1. CoBO3 (space group R-3c): r2SCAN+U average volume per atom 7.8 Å3/atom
2. Cs<sub>2</sub>Mg<sub>2</sub>RhSb<sub>3</sub>O<sub>12</sub> (space group P-4): r²SCAN average volume per atom 16.0 Å3/atom
3. Co<sub>3</sub>IrSi<sub>8</sub> (space group Pm-3m): r²SCAN average volume per atom 13.2 Å3/atom
4. Mg<sub>6</sub>Zn<sub>7</sub>GaTe<sub>7</sub>Se<sub>7</sub> (space group R3): HSEsol average volume per atom 27.1 Å3/atom
5. Sc5Mg2Hf2Ga4B16 (space group R-3m): GGA-PBEsol average volume per atom 11.2 Å3/atom
6. Ca<sub>4</sub>NiAu<sub>3</sub> (space group Cm): r²SCAN average volume per atom 24.4 Å3/atom
7. Zn<sub>3</sub>Ta<sub>2</sub>O<sub>8</sub> (space group C2/c): r²SCAN average volume per atom 12.2 Å3/atom [expt.: volume 12.26 Å³/atom (diffraction)]
8. MgCdZnS<sub>3</sub> (space group Cc): r2SCAN+rVV10 average volume per atom 22.1 Å3/atom